Calculated properties

Compound	Space group	Case	measured	Functional	Remark	Highest optical phonon frequency at Γ [1/cm]
VC	P-6m2	biaxially strained by +1% in the (0001) plane	-	GGA-PBEsol	without LO-TO splitting	521
thortveitite-type Lu2Si2O7	-	fixed In2Si2O7 cell	-	PET-OMAD-S (machine-learned potential)	without LO-TO splitting	1107
La2O3	P6/mmm	(0001) biaxial strain, ε∥ = +2%, ε⊥ = 0	unstrained La2O3 (P-3m1): highest zone-centre phonon 408 cm⁻¹ (single crystal, Raman spectroscopy)	GGA-PBEsol	without LO-TO splitting	545
L10 NiFe	P4/mmm	-	-	EAM (force field)	without LO-TO splitting	297
LiRuGa2	Fm-3m	-	-	PET-OMat-S (machine-learned potential)	without LO-TO splitting	385
Cd3MgS2Se2	P3m1	-	-	MACE-MPA-0 (machine-learned potential)	without LO-TO splitting	289
RuCu2Al6	I4/mmm	-	-	PET-OMAD-S (machine-learned potential)	without LO-TO splitting	318
WTiO4	I-4m2	-	-	PET-MAD-S 1.6 (machine-learned potential)	without LO-TO splitting	616
Ba2ZrTiO6	P4/mmm	-	-	rigid-ion Morse (force field)	without LO-TO splitting	877
ScAlO3	R3m	-	-	MACE-MPA-0 (machine-learned potential)	without LO-TO splitting	754
GeTaCSn	P3m1	-	-	MACE-MPA-0 (machine-learned potential)	without LO-TO splitting	609
CoFe2Ni	P4mm	-	-	MEAM (force field)	without LO-TO splitting	291
AlCl3	-	isolated sheet, +1% in-plane biaxial strain	-	GGA-PBEsol	without LO-TO splitting	483
Cu2InAlO4	P-3m1	(10-10) biaxial strain, ε∥ = +2%, ε⊥ = 0	-	GGA-PBEsol	without LO-TO splitting	691
AsP4TaO10	Pc	-	-	MACE-MPA-0 (machine-learned potential)	without LO-TO splitting	974
Co2PdSi6	P-3m1	-	-	PET-OMat-S (machine-learned potential)	without LO-TO splitting	367
CrMo7N8	P3m1	-	-	MACE-MPA-0 (machine-learned potential)	doubtful; without LO-TO splitting	670
marcasite FeTe2	-	+2% [010] uniaxial strain	-	PET-OMat-S (machine-learned potential)	without LO-TO splitting	254
HfTaSi2	P4/mmm	-	-	MACE-MPA-0 (machine-learned potential)	without LO-TO splitting	332
In3GaSe3S	-	isolated sheet, -1.5% in-plane biaxial strain	-	GGA-PBEsol	without LO-TO splitting	306
VCo2PdSi2	P2_1/m	-	-	SevenNet-l3i5 (machine-learned potential)	without LO-TO splitting	397
Au5HCl4	I4/mmm	-	-	r2SCAN+D3(BJ)	without LO-TO splitting	226
HfN	Fm-3m	fixed TiN cell	-	PET-MAD-S 1.6 (machine-learned potential)	without LO-TO splitting	676
SiGe	Pmna	-	Si0.5Ge0.5 (diamond-type random alloy, Fd-3m): highest zone-centre phonon 490 cm⁻¹ (film, 300 K, Raman scattering)	Tersoff (force field)	without LO-TO splitting	518
BaGa2H2	P-3m1	-1.5% [0001] uniaxial strain	-	PET-MAD-S 1.6 (machine-learned potential)	without LO-TO splitting	1477
Nb5MoC3B3	P3m1	-	-	PET-MAD-S 1.6 (machine-learned potential)	without LO-TO splitting	652
PtTe2	-	isolated sheet	-	GGA-PBEsol	without LO-TO splitting	183
Sc2YN3	Immm	-	-	PET-OMAD-S (machine-learned potential)	without LO-TO splitting	552
WMo4S10	Cm	-	-	GFN1-xTB (tight binding)	without LO-TO splitting	418
SnBi2Te4	-	isolated sheet, fixed GeBi2Te4 cell	-	PET-MAD-S 1.6 (machine-learned potential)	without LO-TO splitting	149
RuPt	P4/mmm	(001) biaxial strain, ε∥ = +1.6%, ε⊥ = 0	-	GGA-PBEsol	without LO-TO splitting	194
Sn2Ge3Si3	Pm	-	-	PET-OMat-S (machine-learned potential)	without LO-TO splitting	404